Computed values

Formula & Symmetry & System & Theory & Remark & Calculated band gap [eV] & experiment \\
\hline
cubic YK3F6 & No. 225 & - & hybrid DFT (HSE06) & - & 8.0 & - \\
orthorhombic CrNaCl3 & No. 20 & - & r2SCAN+U & - & 1.1 & - \\
hexagonal Tl3PS4 & No. 173 & - & hybrid DFT (HSE06) & - & 2.8 & Tl3PS4 (Pnma): band gap 2.0 eV (from S K emission and absorption edges, error 0.2 eV, X-ray emission and absorption) \\
rhombohedral PtBa2 & No. 166 & - & DFT-PBE & - & 0.0 & - \\
GaBS3 & P61 & - & HSEsol & - & 2.7 & - \\
YMnGe & P63/mmc & - & DFT (r2SCAN) & - & 0.0 & - \\
monoclinic Rb2SbBrCl4 & No. 8 & - & hybrid DFT (HSE06) & - & 4.1 & - \\
Rb2Pd3Te4 & R-3m & - & hybrid DFT (HSE06) & - & 1.1 & - \\
monoclinic BeLiN & No. 14 & - & hybrid DFT (HSE06) & - & 3.9 & - \\
tetragonal SnTl3F5 & No. 79 & - & DFT-PBEsol & - & 1.2 & - \\
tetragonal WTa2N2 & No. 139 & - & DFT (r2SCAN) & - & 0.0 & - \\
InSe & C2/m & - & hybrid DFT (HSE06) & - & 1.6 & InSe (γ): band gap 1.25 eV (direct, bulk) \\
cubic perovskite HgCsF3 & - & - & HSEsol & - & 2.3 & - \\
BaIn2Sb2 & P63/mmc & - & hybrid DFT (HSE06) & - & 0.0 & - \\
triclinic ThMgI5Br & No. 1 & no spin & r2SCAN+U & - & 3.2 & - \\
cubic MgCsBr3 & No. 221 & - & DD-r2SCANH with spin-orbit coupling & - & 5.4 & - \\
hexagonal Be3Ru2Hf & No. 191 & - & DFT-PBE & - & 0.0 & - \\
hexagonal MoN2 & No. 187 & - & hybrid DFT (HSE06) & - & 1.2 & - \\
monoclinic TlCl3 & No. 12 & - & DD-RSH-CAM with spin-orbit coupling & - & 4.7 & - \\
HgB2S4 & R-3 & - & r2SCAN+rVV10 & - & 2.9 & - \\
monoclinic CrTlF3 & No. 14 & - & r2SCAN+U & - & 1.7 & - \\
orthorhombic Cs4Sb2I3Cl9 & No. 38 & - & HSEsol & - & 0.7 & - \\
Ba3MgN & P63/mmc & - & DFT (r2SCAN) & - & 0.0 & - \\
monoclinic NaAgC2N2 & No. 15 & - & hybrid DFT (HSE06) & - & 3.7 & - \\
BaSrMg7Pt & P4mm & - & DFT (r2SCAN) & - & 0.0 & - \\
rhombohedral TbLiO2 & No. 166 & - & hybrid DFT (HSE06) & 4f levels left out & 5.9 & - \\
Tl3InCl6 & P-1 & - & HSEsol & - & 4.0 & - \\
monoclinic Ni3Na2O6 & No. 12 & - & hybrid DFT (HSE06) & - & 2.1 & - \\
tetragonal Al2Mn3Ta & No. 139 & - & DFT (r2SCAN) & - & 0.0 & - \\
rhombohedral AuLi2Cl3 & No. 166 & - & hybrid DFT (HSE06) & - & 4.2 & - \\
tetragonal TiFe2CuS4 & No. 112 & - & DFT (r2SCAN) & - & 0.0 & - \\
cubic WB & No. 225 & - & DFT-PBE & - & 0.0 & WB (Cmcm): band gap 0 eV (a metal, no gap) \\